According to DFT-PBEsol, monoclinic La₄GeSb(0 0 1) surface (space group #11) (8.6 Å thick) has a work function of 3.55 eV.
According to DFT-PBEsol, a (001) thin film of calcium oxide CaO₂ (~14 Å thick, outermost Ca replaced by Sr) has a mean distance to the nearest neighbour of 1.780 Å, a height between the outermost atoms of 11.49 Å and a distance from a replaced site to the nearest atom of the rest of the film of 2.401 Å.
According to HISS+SOC, PbBi2S4 (space group R-3m) has a computed smallest direct gap of 0.850 eV and a hole mass (harmonic mean over directions) of 0.546 m_e.
According to hybrid DFT (HSE06), monoclinic Nb₂TiVS₆O₂ (space group #12) (remark: doubtful: it includes the strain energy of another functional's geometry) has an energy of mixing from Nb2TiVO8 and Nb2TiVS8 in the Cmmm structure of 4.663 meV/atom.
According to DFT-PBEsol, a neutral Pt-on-Rh antisite in PtRh2S4 (space group I41/amd) (28-atom cell, from the pure elements) has a formation energy of 0.35 eV.
According to PBE0@PBE, tetragonal barium hafnium oxide Ba₂HfO₄(0 0 1) surface (space group #139) (13.3 Å thick) has a computed band gap of 4.76 eV.
According to hybrid DFT (HSE06), As substituting for Sb in Cs2PbSbH (space group P21/m) (1 in 8) has a computed widest gap near the Fermi level of 0.758 eV and a computed gap between filled and empty levels of 0.758 eV.
According to B1WC, Ag substituting for Sr in orthorhombic barium strontium tin oxide BaSrSnO₄ (space group #63) (sublattice concentration 1/6) has a computed widest gap near the Fermi level of 2.856 eV, a computed gap between filled and empty levels of 0.792 eV, a net spin moment of the cell of 1 μB and a largest spin moment on one atom of 0.252 μB.
At the DFT (r2SCAN) level, In substituting for Ge (next to 4 Cu and 4 V) in tetragonal zirconium vanadium copper germanide ZrVCu₂Ge₄ (space group #99) (sublattice concentration 1/16) shows a substitution energy of 0.52 eV.
At the SCAN+rVV10 level, cubic intermetallic MgHfPtZn(1 1 0) surface (space group #216) (9.1 Å thick) shows a work function of 4.29 eV.
At the AK13 level, rhombohedral rubidium indium sulfide RbInS₂ (space group #166) (remark: doubtful) shows an electron effective mass of 0.65 m_e.
At the DFT (r2SCAN) level, L21 Zr₂TiAl(1 1 0) surface (4.8 Å thick) shows a mean distance to the nearest neighbour of 2.797 Å, a distance between the film's outermost nuclei of 2.779 Å and a shortest distance between two atoms of 2.768 Å.
At the PET-OMat-S (machine-learned potential) level, monoclinic hafnium titanium molybdenum nitride HfTi₂MoN₄ (space group #10) shows a shear modulus (Hill average) of 127.8 GPa, a Young's modulus (Hill average) of 330.7 GPa, a highest zone-centre vibration of the computed cell of 597.1 cm⁻¹, a Poisson's ratio (Hill average) of 0.294, a longitudinal speed of sound in a polycrystal of 7.133 km/s and a transverse speed of sound in a polycrystal of 3.853 km/s.
According to DFT (r2SCAN), Zn substituting for Ni (next to 2 Co, 2 Mn, 6 Ni and 2 Pd) in MnCoPd3Ni3 (space group P4mm) (1 in 12) (remark: doubtful) has a density of states within about 0.4 eV of the Fermi level of 0.707 states/eV per atom.
Measurements on NaMnBi (P4/nmm) find an ordered moment of 4.5 μB (powder, for Mn, 16 K, neutron diffraction). At the PBEsol+SOC level, tetragonal intermetallic NaMnBi (space group #129) shows a largest spin moment on one atom of 3.709 μB and a largest orbital moment on one atom, in size of 0.112 μB.
According to HSE12, the (100) surface of Mn4Co3Ni (space group I4/mmm) (4.0 Å film) has a magnetic moment of 2.90 μB/atom.
At the MACE-MPA-0 (machine-learned potential) level, rutile VO₂(1 0 1) surface (4.8 Å thick) shows a surface energy of 0.87 J/m2.
According to N12, monoclinic La₃PS₂ (space group #12) has a density of states within about 0.4 eV of the Fermi level of 0.645 states/eV per atom.
According to PBEsol+D3(BJ), a (100) thin film of intermetallic BaIn₃Bi (~7 Å thick, outermost In replaced by Al) (remark: doubtful) has a density of states within about 0.2 eV of the Fermi level of 0.715 states/eV per atom.
According to DFT (LDA), SiSTe (space group P21/c) has an electron effective mass of 0.54 m_e.
According to DFT-PBEsol, the (110) surface of Mn2ZnGa (space group Fm-3m) (6.2 Å film) has a density of states within about 0.2 eV of the Fermi level of 0.710 states/eV per atom, a spin polarisation near the Fermi level of -49.64 % and a largest spin moment on one atom of 3.007 μB.
According to DFT (r2SCAN), rock-salt DySe has a density of states within about 0.2 eV of the Fermi level of 3.212 states/eV per atom, a mean Fermi velocity of 0.648 10⁵ m/s, a spin polarisation near the Fermi level of -91.56 % and a largest spin moment on one atom of 4.292 μB.
Measurements on Y2OS2 (P21/c) find a volume of 19.20 Å³/atom (293 K, diffraction). At the SevenNet-0 (machine-learned potential) level, monoclinic Y₂OS₂ (space group #14) shows a volume of 19.6 Å³/atom.
According to DFT (r2SCAN), orthorhombic intermetallic CrIr₂Rh(0 1 0) surface (space group #40) (9.3 Å thick) has a work function of 5.11 eV.
At the hybrid DFT (HSE06) level, orthorhombic intermetallic Mg₃RhGa₂(0 1 0) surface (space group #71) (8.8 Å thick) shows a work function of 4.17 eV.
According to SOGGA, hexagonal intermetallic Ti₅Co₃ (space group #193) has a density of states within about 0.4 eV of the Fermi level of 1.184 states/eV per atom.
At the hybrid DFT (HSE06) level, Ge substituting for Sb in trigonal strontium manganese antimonide SrMn₂Sb₂ (space group #164) (sublattice concentration 1/12) (remark: doubtful: it includes the strain energy of another functional's geometry) shows a substitution energy of 1.45 eV.
At the MS-B86bl level, Re substituting for Ni in rhombohedral nickel carbide Ni₃C (space group #167) (sublattice concentration 1/24) (remark: doubtful: it includes the strain energy of another functional's geometry) shows a substitution energy of 0.70 eV.
At the PET-OMAD-S (machine-learned potential) level, a neutral vacant Se site (site 3 of 4) in trigonal Hf₂TaSe₄Te₂ (space group #156) (36-atom host supercell, chemical potentials taken from the elemental phases) (remark: doubtful: it includes the strain energy of another functional's geometry) shows a formation energy of 3.65 eV.
According to PET-OMAD-S (machine-learned potential), Si substituting for In (13-fold site) in rhombohedral intermetallic In₈GaSn₆ (space group #148) (sublattice concentration 1/16) has a substitution energy of 0.73 eV.
According to optPBE-vdW, rhombohedral CuNi₂GeO₆ (space group #146) (remark: doubtful: it includes the strain energy of another functional's geometry) has a formation energy of -1.10 eV/atom.
At the DFT (r2SCAN) level, S substituting for Se (site 1 of 3) in monoclinic Sc₆SbSe₅ (space group #12) (sublattice concentration 1/20) shows a substitution energy of -0.68 eV.